crystal  space group  case  method  remark  result  experimental value
MoSeTe  -  2D slab  DFT (PBE)  doubtful  E_vac − E_CBM 4.05 eV  -
Bi8Te9  R-3m, rhombohedral  under biaxial strain of +2.25% in the (0001) plane  PBE+D3(BJ)  -  strain component in the direction normal to (0001) -2.523 %  -
FeNi2  Cmmm  +1.5% biaxial strain in the (100) plane  PET-OMat-S (machine-learned potential)  -  volume per atom 11.2 Å^3/atom  -
KI (potassium iodide)  Pm-3m, cubic  -  DFT (PBEsol)  -  volume per atom 37.8 Å^3/atom  KI (Fm-3m): volume = 43.78 Å³/atom (diffraction)
ordered AlP0.5As0.5  P3m1, trigonal  -  r2SCAN+rVV10  -  electron effective mass m* 0.32 mₑ  -
AlP  P63/mmc  -  DFT (PBE)  -  calculated density 2.414 g/cm3; average nearest-neighbor distance 2.361 Å; unit-cell parameter a 4.090 Å; unit cell dimension c 5.503 Å; minimum pair distance r_min around Al sites 2.361 Å  AlP (F-43m): density = 2.42 g/cm³
Mn6FePd  Pm-3, cubic  -  DFT (r2SCAN)  not the ground state; doubtful  volume per atom 15.2 Å^3/atom  -
MgGeN2 (magnesium germanium nitride)  R-3m, rhombohedral  using the MgSnN2 cell parameters  WC  -  elastic stiffness c33 253.8 GPa; elastic stiffness c44 75.30 GPa; ν (Hill average) 0.158; speed of sound (longitudinal, polycrystalline) 6.293 km/s; v_t (polycrystal) 4.010 km/s; Debye temperature Θ_D from the average sound velocity 580.6 K  -
La5Fe2Al3  Cmcm, orthorhombic  -  DFT (PBE)  -  unit-cell parameter a 14.41 Å; unit cell dimension b 6.769 Å; unit cell dimension c 10.59 Å  -
FePtPdNi  Pmmm, orthorhombic  -  DFT (PBEsol)  -  formation energy -0.13 eV atom⁻¹  -
Bi4O3S3  C2, monoclinic  -  PBE+D3(BJ)  -  formation energy -0.78 eV atom⁻¹  -
Fe2CoPd  Amm2, orthorhombic  using the Fe2CoNi cell parameters  DFT (PBE)  -  computed band gap 0.00 eV  -
MgSiN2 (magnesium silicon nitride)  P3m1, trigonal  -  DFT (PBE)  -  calculated density 3.011 g/cm3; average nearest-neighbor distance 1.793 Å; unit-cell parameter a 3.108 Å; unit cell dimension c 5.299 Å; mean bond length between the Mg site and its 4 nearest neighbours 2.017 Å  MgSiN2 (Pna21): density = 3140 kg/m³ (ceramic, 300 K)
RuTaO4  Cmmm, orthorhombic  -  PET-OMat-S (machine-learned potential)  without LO-TO splitting  highest Γ-point phonon frequency 704 cm-1  -
CdNiO2  R-3m, rhombohedral  +2.4% (0001) biaxial strain, out-of-plane dimension fixed  PBE+U  -  total magnetic moment per atom 0.00 μB per atom  -
ordered Na0.5Li0.5TaO3  R32, rhombohedral  -  MACE-MPA-0 (machine-learned potential)  -  formation energy -2.82 eV atom⁻¹  -
V3Mn3Ga2N2  P-4m2, tetragonal  under biaxial strain of -1.5% in the (110) plane  MACE-MPA-0 (machine-learned potential)  -  volume per atom 11.7 Å^3/atom  -
Ta (tantalum)  I4/mmm, tetragonal  -  RPBE  -  electronic DOS in a window of about ±0.4 eV centered on the Fermi energy 1.176 states/eV per atom  -
MnPS3  C2/m  +2% biaxial strain in the (001) plane  rev-vdW-DF2  -  computed direct gap E_g,dir 1.135 eV  unstrained MnPS3 (C2/m): band gap = 3.0 eV
SrMn2O4  C2/c, monoclinic  +0.5% uniaxial strain parallel to [100]  DFT (PBE)  -  total magnetic moment per atom 0.00 μB per atom  -
HfZr2V2N5  R-3m  +4.5% biaxial strain in the (11-20) plane, other dimensions held  DFT (PBEsol)  -  computed band gap 0.00 eV  -
TiVC  P3m1, trigonal  -  MACE-MPA-0 (machine-learned potential)  without LO-TO splitting  highest Γ-point phonon frequency 561 cm-1  -
Sr2FeBiO6  Fm-3m, cubic  -  DFT (PBEsol)  not the ground state; doubtful  electronic DOS in a window of about ±0.2 eV centered on the Fermi energy 0.236 states/eV per atom; spin polarisation near the Fermi level -82.45 %  -
GdCo4P12  Im-3, cubic  -  PBE+U  -  largest local spin magnetic moment μ_spin 6.990 Bohr magnetons  -
ordered In0.5Ga0.5P  P3m1, trigonal  -  GW (G0W0@PBE)  -  computed band gap 1.27 eV  In0.5Ga0.5P (phase not stated): band gap = 1.8 eV
wurtzite CdS  P63mc  +1% biaxial strain in the (0001) plane  DFT (LDA)  without LO-TO splitting  highest Γ-point phonon frequency 316 cm-1  CdS (F-43m): highest zone-centre phonon = 246 cm⁻¹ (film, 4.1 nm, 100 K, in situ resonant Raman)
BiSbO2S2  Cmmm, orthorhombic  -  MACE-MPA-0 (machine-learned potential)  without LO-TO splitting  highest Γ-point phonon frequency 494 cm-1  -
MnO (manganese(II) oxide)  R-3m, rhombohedral  -  DFT (PBEsol)  -  electron effective mass m* 0.32 mₑ  -
ZrSiC2  P3m1  P3m1 order with 38% unlike pairs  PET-OMat-S (machine-learned potential)  -  volume per atom 13.5 Å^3/atom  -
YIr2Si2  I4/mmm, tetragonal  -  DFT (LDA)  -  lowest optical-branch frequency at the BZ center (negative for an imaginary mode) 111.4 cm-1  -
AlB2N3  P6_3mc, hexagonal  under biaxial strain of -0.5% in the (0001) plane  DFT (PBEsol)  -  volume per atom 7.3 Å^3/atom  -
HfSSe  -  2D slab, isotropic in-plane strain of +0.8%  DFT (PBE)  -  computed band gap 1.00 eV  -